Computed values

At the r2SCAN level, Ag in Im-3m shows a mean Fermi velocity of 14.38 10⁵ m/s.
At the PBEsol level, AgGa in R3̄m (in the AgAl lattice) (remark: doubtful) shows a mean Fermi velocity of 10.77 10⁵ m/s.
According to AM05, α-MnTe in P6₃/mmc has a mean Fermi velocity of 2.971 10⁵ m/s and a largest spin moment on one atom of 4.028 μB. In the lab, it shows an ordered moment of 4.35 μB (single crystal, for Mn, single-crystal neutron diffraction at 90 K).
At the r2SCAN level, Cu3Au-type Cu₃Pt (remark: doubtful) shows a mean Fermi velocity of 6.478 10⁵ m/s.
At the PBE level, CdMg₂Pb in F4̄3m (remark: doubtful) shows a mean Fermi velocity of 8.501 10⁵ m/s.
At the PBEsol level, B2 AlCo (remark: doubtful) shows a mean Fermi velocity of 3.182 10⁵ m/s.
According to SCAN, InPtAgGa in F-43m has a mean Fermi velocity of 7.508 10⁵ m/s.
According to r2SCAN, NbP in P6₃/mmc (remark: doubtful) has a mean Fermi velocity of 3.029 10⁵ m/s.
According to rSCAN, AlSn in P3m1 (remark: doubtful) has a mean Fermi velocity of 9.915 10⁵ m/s.
According to AM05, VMn in Pm-3m (+3.6% shear strain between [001] and [110]) has a mean Fermi velocity of 4.946 10⁵ m/s.
According to PBEsol, BiIn in Pmmn (-3% (001) biaxial strain) (remark: doubtful) has a mean Fermi velocity of 9.319 10⁵ m/s and an energy relative to the unstrained cell of 6.621 meV/atom.
At the r2SCAN level, NaSn₃ in Pm3̄m (+2.4% uniaxial deformation along [001]) (remark: doubtful) shows a mean Fermi velocity of 7.264 10⁵ m/s and an energy relative to the unstrained cell of 1.570 meV/atom.
According to PBEsol, MnFePd in P3m1 (remark: not the ground state) has a mean Fermi velocity of 3.141 10⁵ m/s and a largest spin moment on one atom of 3.248 μB.
According to PBE, simple cubic Bi in Pm3̄m (remark: doubtful) has a mean Fermi velocity of 15.90 10⁵ m/s.
According to PBE, rock-salt VO in Fm-3m (remark: not the ground state) has a mean Fermi velocity of 3.064 10⁵ m/s, a spin polarisation near the Fermi level of 58.65 % and a largest spin moment on one atom of 1.602 μB.
At the r2SCAN level, LiRuZn2 in Fm-3m (on the lattice of ScRuZn2) shows a mean Fermi velocity of 4.512 10⁵ m/s.